{"compound": "α-GeSe", "method": "optB88-vdW", "theoretical E_g [eV]": 0.64, "experimental value": "band gap = 1.08 eV (powder, optical reflectance)"}
{"compound": "(112̄0) ordered Si₀.₅Ge₀.₅ surface", "space_group": "R3m", "system": "d_slab = 13.9 Å, hydrogen termination", "method": "GLLB-SC", "theoretical E_g [eV]": 1.32, "experimental value": "Si0.5Ge0.5 (alloy, amorphous): optical gap = 1.43 eV (film, hydrogenated a-Si,Ge:H, about 50 at.% Ge, magnetron sputtered, Tauc plot)"}
{"compound": "Li8SO3", "space_group": "Pm-3m", "method": "DFT-PBE", "theoretical E_g [eV]": 3.30}
{"compound": "(100) KZn₂Ga₂ surface", "space_group": "P4/nmm", "system": "4.4 Å thin film", "method": "DFT (LDA)", "theoretical E_g [eV]": 0.00}
{"compound": "(010) SnPbSTe surface", "space_group": "Cm", "system": "6.6 Å thin film", "method": "DFT-PBE", "theoretical E_g [eV]": 0.48}
{"compound": "β-Si₃N₄", "method": "DFT (LDA)", "theoretical E_g [eV]": 4.14, "experimental value": "Si3N4 (amorphous): band gap = 5.0 eV (stoichiometric)"}
{"compound": "(100) In₃P₂Sb surface", "space_group": "I4̄m2", "system": "6.6 Å thin film", "method": "r2SCAN+D3(BJ)", "theoretical E_g [eV]": 0.44}
{"compound": "(110) cubic GaP surface", "system": "13.5 Å thin film", "method": "DFT-PBEsol", "theoretical E_g [eV]": 0.85, "experimental value": "bulk GaP (zincblende, F-43m): band gap = 2.25 eV (indirect)"}
{"compound": "WMo₃Se₂Te₆", "space_group": "Pm", "method": "GW (G0W0 from PBE)", "theoretical E_g [eV]": 0.95}
{"compound": "(001) FeCoSi₄ surface", "space_group": "C2/m", "system": "6.4 Å thin film", "method": "DFT-PBEsol", "remark": "doubtful", "theoretical E_g [eV]": 0.00}
{"compound": "chalcopyrite AgAlSe2", "space_group": "I-42d", "method": "DFT-HSE06", "theoretical E_g [eV]": 2.17, "experimental value": "band gap = 2.7 eV (powder, diffuse reflectance)"}
{"compound": "ordered In₀.₅Ga₀.₅S", "space_group": "R3m", "system": "isolated sheet, 4-layer-thick film", "method": "DFT (LDA)", "theoretical E_g [eV]": 0.71}